{"compound": "sodium nitrite", "space_group": "Imm2, no. 44", "method": "rSCAN", "calculated band gap [eV]": 2.82, "experimental value": "optical gap = 3.14 eV (single crystal, 298 K, approximate, optical absorption edge)"}
{"compound": "cubic cesium calcium tribromide", "method": "r2SCAN meta-GGA", "calculated band gap [eV]": 5.19}
{"compound": "MgZnO2", "space_group": "Pmn21", "system": "+2% uniaxial strain along [010]", "method": "mBJ", "calculated band gap [eV]": 3.46, "experimental value": "MgZnO2 (alloy, P63mc): band gap = 4.5 eV (film)"}
{"compound": "WMoS2Se2", "space_group": "P3m1, no. 156", "method": "DFT-LDA", "calculated band gap [eV]": 0.56, "experimental value": "WMoS2Se2 (alloy, P63/mmc): optical gap = 1.74 eV (nanostructure, UV-Vis absorbance)"}
{"compound": "Zn4SnSiO8", "space_group": "I-4", "method": "HSE06@PBE", "calculated band gap [eV]": 3.60}
{"compound": "rock-salt NaBr", "space_group": "Fm-3m", "system": "at 8 GPa", "method": "HSE06 hybrid DFT", "calculated band gap [eV]": 6.14, "experimental value": "NaBr (Fm-3m) at ambient pressure: band gap = 7.1 eV"}
{"compound": "HfVO4", "space_group": "P21", "method": "HSE06 hybrid DFT", "remark": "doubtful: the step to a band edge, which was taken from another method's bands, may not hold here", "calculated band gap [eV]": 1.97}
{"compound": "ScNbPb2F6", "space_group": "Amm2, no. 38", "method": "HSE06 hybrid DFT", "calculated band gap [eV]": 0.00}